Calculations on Ge5 S5 Se1 Sn1 (space group P3m1) (-3% biaxial strain in the (10-10) plane) with DFT-PBEsol (remark: doubtful: the cells may differ in a second way, such as a distortion that only some of them made, so their differences needn't come from the stated change) yield a mass density of 4.979 g/cm^3, an average nearest-neighbor distance ⟨dNN⟩ of 2.553 angstrom, a shortest center-to-vertex distance in the Sn coordination polyhedron of 2.715 angstrom, a maximum first-shell Sn–neighbour separation r_max of 2.871 angstrom and an ε⊥ (normal to the (10-10) plane) of 4.452 %.

Experiment gives ScBiO3 (C2) a volume of 13.73 Å³/atom (diffraction). With MACE-MPA-0 (machine-learned potential), we obtain for ScBiO3 (space group C2/m) a V/N of 15 Å³/atom.

Calculations on ordered ScSn0.75Ge0.25 (space group Pmm2) (-1% uniaxial strain along [001]) with DFT-r2SCAN yield a maximum first-shell Sn–neighbour separation r_max of 3.224 angstrom and a mean transverse normal strain of 0.161 %.

With PET-OMat-S (machine-learned potential), we obtain for Ge4 Mn1 Ni1 (space group P4/mmm) (remark: without LO-TO splitting) a highest optical phonon frequency at Γ of 278 cm^-1.